Compound, Space group, Case, Functional, V/N [Å3/atom], experiment
Y17Bi6InO36, P1, -, HSEsol, 15.0, -
Ca2Mn2As2O, C2/m, -, r2SCAN, 18.8, -
Y8GaAl7O24, P-1, -, r2SCAN, 10.3, -
SmPdSb2, P4/nmm, -, r2SCAN, 24.2, -
Cu3PSe4, I-42m, -, r2SCAN+rVV10, 20.2, Cu3PSe4 (Pmn21): volume 20.39 Å³/atom (diffraction)
Ca3Ir, Pnma, -, r2SCAN, 28.8, -
SmZrF7, P21, -, r2SCAN, 16.2, volume 15.87 Å³/atom (diffraction)
ordered Mg0.2Hg0.8Se, I-4, -, r2SCAN+rVV10, 28.4, -
Er4PdHg, F-43m, -, r2SCAN+rVV10, 24.7, -
wurtzite-derived Zn3WN4, -, -, HSEsol, 12.0, -
fluorite CaF2, -, -, r2SCAN+rVV10, 13.2, "volume 13.50 Å³/atom (100 K, diffraction)"
macedonite (PbTiO3), -, -, HSEsol, 12.7, "volume 12.62 Å³/atom (298 K, diffraction)"
β-TiCu4, -, treated as non-magnetic, r2SCAN, 12.3, -
Mg2RuSi2, C2/m, -, r2SCAN, 16.8, -
BaAg2GeS4, I-42m, -, r2SCAN+rVV10, 23.2, volume 23.36 Å³/atom (diffraction)
Ag2ZnSiTe4, I-42m, -, r2SCAN+rVV10, 29.4, -
Sc5MnRh6, Immm, -, r2SCAN, 16.1, -
RbCrF4, Pbcm, -, r2SCAN+U, 14.9, -
Pb15CrS48, Cm, -, r2SCAN+rVV10, 25.7, -
NaGaP, C2/m, -, r2SCAN+rVV10, 19.9, -
Zn2GeTe4, I-42m, -, r2SCAN+rVV10, 30.3, -
Y2Sc2Ga2O, I4/mmm, -, r2SCAN+rVV10, 20.1, -
InTe3, P1, -, r2SCAN, 39.5, -
SrTiTeO6, P-31c, -, r2SCAN, 13.9, -
Ti3PdZn2, Pmmm, -, r2SCAN, 15.4, -
La3Ir4Ge4, Immm, -, r2SCAN+rVV10, 20.3, -
Mg16TiSn7Ge8P32, I-4, -, r2SCANh, 23.3, -
ZrCu5Al7, Imm2, -, r2SCAN, 14.1, -
Tl3NbO4, Imm2, -, r2SCAN, 21.4, -
Ca3Fe2O7, Cmc21, -, r2SCAN, 11.3, -
Sc2Rh3In, P-3m1, -, r2SCAN, 16.4, -
SrNi2(PO4)2, P-1, -, r2SCAN+U, 11.6, volume 11.50 Å³/atom (diffraction)